Simulation summary

Task: estimate the r2SCAN meta-GGA result for the Se_S defect in SnS (tin monosulfide) (P21/m, #11) (on 1 of 16 sublattice sites).
Answer: calculated largest gap near EF 0.436 eV and calculated energy gap between occupied and unoccupied states 0.436 eV
Experimentally, undoped SnS (orthorhombic) has a band gap of 1.09 eV (indirect, bulk).

Task: estimate the HSE06 hybrid DFT result for SnAg2CaS4 (I-42m, #121).
Answer: calculated largest gap near EF 2.124 eV and calculated energy gap between occupied and unoccupied states 2.124 eV

Q: What does HSE12 give for AuKRbSb (Amm2, #38)?
A: The calculated largest gap near EF is 1.686 eV and the calculated energy gap between occupied and unoccupied states is 1.686 eV.

Q: What does HSE06 hybrid DFT give for the neutral V_O defect (5-fold site) in GdAlO3 (gadolinium aluminate) (Imma, #74) (cell size N_atoms = 40)?
A: The calculated largest gap near EF is 3.270 eV, the calculated energy gap between occupied and unoccupied states is 2.179 eV, the total spin magnetic moment of the cell is 56 μ_B and the maximum local spin moment is 6.976 μ_B.
Experiment gives undoped GdAlO3 (Pnma) an optical gap of 7.08 eV (host exciton energy).

Q: What does HSE06 hybrid DFT give for Cd5Hg2Te7 (Cm)?
A: The calculated largest gap near EF is 0.824 eV and the calculated energy gap between occupied and unoccupied states is 0.824 eV.

Task: estimate the HSE06 hybrid DFT result for the Cu_Ag defect in stannite-type silver zinc tin sulfide (on 1 of 8 sublattice sites).
Answer: calculated largest gap near EF 1.296 eV and calculated energy gap between occupied and unoccupied states 1.296 eV

Q: What does HISS give for Au substituting for Cd (site 1 of 7) in Cd7HgSe7Te (P3m1) (1 in 21)?
A: The calculated largest gap near EF is 0.968 eV and the calculated energy gap between occupied and unoccupied states is 0.000 eV.

Task: estimate the B3LYP result for zinc-blende indium antimonide (remark: doubtful).
Answer: calculated largest gap near EF 0.731 eV
Experimentally, it has a band gap of 0.17 eV (zincblende, 300 K).

Q: What does r2SCAN+rVV10 give for Ga substituting for W in SrWO4 (C2/c) (1 in 4)?
A: The calculated largest gap near EF is 3.466 eV and the calculated energy gap between occupied and unoccupied states is 0.022 eV.

Task: estimate the HISS+SOC result for the Te_Se defect (site 1 of 7) in a sheet of Ga6In2Se7S (on 1 of 14 sublattice sites).
Answer: calculated largest gap near EF 2.855 eV and calculated energy gap between occupied and unoccupied states 2.855 eV

Q: What does N12 give for the Te_I defect (site 2 of 5) in NiY6I10 (P-1, #2) (with 5% tellurium) (remark: doubtful)?
A: The calculated largest gap near EF is 0.377 eV.

Task: estimate the HSE06 hybrid DFT result for SnZnCu2SSe3 (P1, #1) (remark: doubtful).
Answer: calculated largest gap near EF 0.919 eV
When Cu2ZnSn(S0.25Se0.75)4 (alloy, kesterite, I-4) is measured, the optical gap is 1.1 eV (film, solar cell absorber, S/(S+Se) ratio by EDS, external quantum efficiency).